{"compound": "cubic intermetallic LiRhAl2", "space_group": "Fm-3m", "system": "+1% (001) biaxial strain", "method": "GGA-PBEsol", "density of states within about 0.2 eV of the Fermi level [states/eV per atom]": 0.368, "mean Fermi velocity [10⁵ m/s]": 8.099, "energy relative to the unstrained cell [meV/atom]": 1.012, "mean in-plane stress, positive in tension [GPa]": 1.321}
{"compound": "cubic K6NI3", "space_group": "Fm-3m", "system": "at the lattice parameters of Tl6NI3", "method": "HSE", "calculated band gap [eV]": 0.65}
{"compound": "orthorhombic ordered Si0.5Ge0.5", "space_group": "Pmna", "system": "shear strain of +4.5% between the [100] and [010] directions", "method": "PW91", "remark": "without LO-TO splitting", "top optical phonon [cm⁻¹]": 475, "experiment": "Si0.5Ge0.5 (diamond-type random alloy, Fd-3m): highest zone-centre phonon = 490 cm⁻¹ (film, 300 K, Raman scattering)"}
{"compound": "orthorhombic ordered Hf0.5Zr0.5Se2", "space_group": "Cmmm", "system": "at 4 GPa", "method": "AM05", "volume [Å³ per atom]": 24.5}
{"compound": "cubic lead titanate (PbTiO3)", "space_group": "Pm-3m", "system": "at the lattice parameters of PbHfO3", "method": "GW (G0W0 from PBE)", "calculated band gap [eV]": 2.53}
{"compound": "Fe4CoPt2Ni", "space_group": "Amm2", "system": "+1.8% shear strain between [001] and [010]", "method": "GGA-PBEsol", "density of states within about 0.2 eV of the Fermi level [states/eV per atom]": 1.008, "spin polarisation near the Fermi level [%]": -46.53, "largest spin moment on one atom [μB]": 2.643, "energy relative to the unstrained cell [meV/atom]": 0.858, "shear stress [GPa]": 1.169}
{"compound": "tetragonal strontium peroxide (SrO2)", "space_group": "I4/mmm", "method": "MACE-MPA-0 (machine-learned potential)", "bulk modulus [GPa]": 83}
{"compound": "BeMnPCl", "space_group": "Cm", "method": "LDA", "remark": "doubtful: the gap is so narrow that the bands may be inverted", "hole mass (harmonic mean over directions) [m_e]": 0.775}